Simulation summary

compound & space group & system & experiment & functional & remark & result \\
\hline
Bi2Te3-type In2Te3 & R-3m & (01-12) surface & - & r2SCAN+rVV10 & perhaps lowered by a distortion & E_surf 0.3 J/m² \\
MnVS3 & P21/m, #11 & - & - & DFT-r2SCAN & - & enthalpy of formation -1.0 eV/atom \\
K4ZnGa12P10 & I-43m, #217 & - & - & DFT-r2SCAN & - & net magnetic moment μ 0.0 Bohr magnetons per atom \\
MnSiN2 & I-42d, #122 & temperature: 300 & - & DFT-r2SCAN & without scattering by spins & κL along the highest-κ direction at 300 K (r2SCAN, BTE) 62.57 W/m-K; r2SCAN-BTE orientationally averaged lattice thermal conductivity at 300 K in the isotopically pure limit 58.34 W/m-K; lattice contribution to the thermal conductivity along a at 300 K (Boltzmann transport, r2SCAN functional) 56.05 W/m-K; BTE-calculated b-direction phonon thermal conductivity κph at 300 K in r2SCAN 56.05 W/m-K; lattice thermal conductivity along the c axis at 300 K (BTE, r2SCAN) 62.57 W/m-K \\
rock-salt MgTe & - & - & MgTe (wurtzite, P63mc): formation enthalpy -209.3 kJ/mol (298 K) & DFT-r2SCAN & - & enthalpy of formation -1.0 eV/atom \\
4H-SnSe2 & - & - & SnSe2 (P-3m1): band gap 1.31 eV (indirect absorption edge at 5-300 K) & G0W0 with spin-orbit coupling & - & calculated bandgap energy 1.2 eV \\
(111) B19 WIr surface & - & - & - & DFT-r2SCAN & - & E_surf 3.2 J/m² \\
kesterite Ag2CdSnSe4 & - & - & - & DFT-HSE06 & - & calculated smallest direct gap 0.88 eV \\
wurtzite AlAs & P63mc & (10-10) surface & AlAs (F-43m): ionisation energy 6 eV & DFT-r2SCAN & - & E_vac − E_VBM 5.6 eV \\
Fe3Ag3Zn2 & P4/mmm, #123 & - & - & DFT-r2SCAN & the magnetic order is undecided & maximum magnetic moment on an individual atom 2.85 μB; magnetization 0.00 T; absolute DOS spin polarization at EF 0.00 %; min(E_non-FM) − EFM -3 meV per magnetic atom \\
Ba3ScBi3 & C2/m, #12 & - & - & r2SCANh & - & volume per atom 44 A^3/atom \\
(110) GaSnSbO6 surface & P42nm, #102 & - & - & DFT-r2SCAN & - & E_vac − E_VBM 7.6 eV \\
(011) U8VMo2Tc surface & Imm2, #44 & - & - & r2SCAN+rVV10 & - & E_surf 2.6 J/m² \\
(310) MgCu5Cd4 surface & P4/m, #83 & - & - & DFT-r2SCAN & - & E_surf 1.1 J/m² \\
CdGa2SiSb4 & I-42m, #121 & temperature: 300 & - & Boltzmann equation in PET-MAD, on a structure that the potential relaxed and DFT didn't & - & isotropic average of the lattice thermal conductivity κl at 300 K from MLP-based BTE calculations 13.32 W/m-K; lattice thermal conductivity (LTC) along the highest-LTC direction, MLFF-based BTE, 300 K 13.48 W/m-K; min. principal κL (300 K, BTE, MLIP) 12.98 W/m-K; κL,max/κL,min at 300 K (MLIP, BTE) 1.04; direction-averaged LTC in the isotopically pure limit at 300 K (MLP-based phonon BTE) 13.54 W/m-K; mean relative phonon linewidth at 300 K (BTE, machine-learning potential) 0.71 % \\
MgZnS2 & P-4m2, #115 & - & - & DD-r2SCANH with spin-orbit coupling & - & calculated bandgap energy 4.6 eV \\
(0001) Rb3ReO5 surface & P-3, #147 & - & - & DFT-r2SCAN & - & E_surf 0.2 J/m² \\
CaAs2O6 & P-31m & (10-11) surface & - & r2SCAN+rVV10 & - & E_vac − E_VBM 7.4 eV \\
CeTiN2 & R-3m, #166 & - & - & DFT-r2SCAN & - & enthalpy of formation -1.7 eV/atom \\
CaAlAsO4 & Ccc2, #37 & - & - & DFT-r2SCAN & - & optical dielectric constant calculated with r2SCAN 3.15 \\
(10-10) Ba6N2Se3 surface & R-3c, #167 & - & - & DFT-r2SCAN & - & E_surf 0.6 J/m² \\
Y5Ge2Te2 & Cmce, #64 & - & - & r2SCAN+rVV10 & - & volume per atom 26 A^3/atom \\
AlCrO3 & R3c, #161 & temperature: 600, mass of: Al, mass: 52.0 & - & Boltzmann equation in r2SCAN+U, with Al's mass set to 52 & without scattering by spins & average lattice thermal conductivity at 600 K (BTE, r2SCAN+U) with the atomic mass of one element changed 12.75 W/m-K; κL along the highest-κL direction with one element's mass modified (BTE, r²SCAN+U, 600 K) 13.54 W/m-K; κ_lat along the lowest-conductivity axis (T = 600 K, BTE, r²SCAN+U, mass of one atomic species changed) 12.36 W/m-K; lattice thermal conductivity anisotropy ratio κ_max/κ_min at 600 K (BTE, r2SCAN+U, one element's mass changed) 1.10; r2SCAN+U BTE mean phonon thermal conductivity κph at 600 K with no isotope disorder and the mass of one element substituted 12.77 W/m-K; a-axis lattice thermal conductivity at 600 K (BTE, r2SCAN+U, atomic mass of one element modified) 12.36 W/m-K \\
Ra2TiSi2O8 & P4bm, #100 & temperature: 300 & - & Boltzmann equation in the hybrid HSE06 & - & mean phonon thermal conductivity at 300 K from Boltzmann transport with the HSE06 hybrid functional 1.58 W/m-K; κL along the lowest-κ direction at 300 K (HSE06, BTE) 0.99 W/m-K; κL anisotropy (max/min) at 300 K from the HSE06 phonon BTE 1.89; mean relative phonon linewidth at 300 K (BTE, HSE06) 3.62 %; wave-like tunneling fraction of κL at 300 K from the Boltzmann transport equation with HSE06 31.64 % \\
Be2NiO3 & P-4m2 & temperature: 300 & - & DFT-HSE06 & - & lattice thermal conductivity along the most conductive direction at 300 K from the Boltzmann transport equation with HSE06 151.57 W/m-K; direction-averaged LTC in the isotopically pure limit at 300 K (phonon BTE at the HSE06 level) 127.63 W/m-K; relative contribution of four-phonon processes to the scattering of heat-carrying modes at 300 K, from the Boltzmann transport equation with HSE06 2.8 %; thermal-conductivity-weighted median phonon mean free path at 300 K from HSE06 BTE calculations 81.7 nm; aa component of the lattice thermal conductivity tensor at 300 K (phonon Boltzmann equation, DFT-HSE06) 151.57 W/m-K; b-axis lattice thermal conductivity at 300 K (HSE06, phonon BTE) 151.57 W/m-K \\
LaCoN2 & I-42d, #122 & double counting: following, bands: r2scan, kelvin: 600 & - & r2SCAN+DMFT at 600 K & - & resistivity change with the assumed scattering rate scaled by 0.1 73 % \\
Be2B3C2N7 & Cm & - & - & rev-vdW-DF2 & - & ρ 2.28 g/cm^3; energy above the convex hull of competing phases 22 meV per atom \\
TiSnO4 & Cmmm, #65 & - & - & DFT-r2SCAN & - & electronic part of the relative permittivity (εel) 5.24; minimum optical phonon frequency at q = 0 -105 1/cm; highest Γ-point phonon frequency including LO–TO splitting 805 1/cm \\
NaGa3SnP4 & P3m1, #156 & - & - & DFT-HSE06 & - & enthalpy of formation -0.4 eV/atom \\
HoRh4B4 & P42/nmc, #137 & - & - & DFT-r2SCAN & - & volume per atom 12 A^3/atom \\
Rb4Si5O12 & P42/n & - & - & DFT-HSE06 & - & calculated bandgap energy 6.3 eV \\
Ni3MnO4 & Pm-3m & - & - & r2SCAN+U & - & maximum magnetic moment on an individual atom 4.16 μB; magnetization 0.00 T; min(E_non-FM) − EFM -84 meV per magnetic atom \\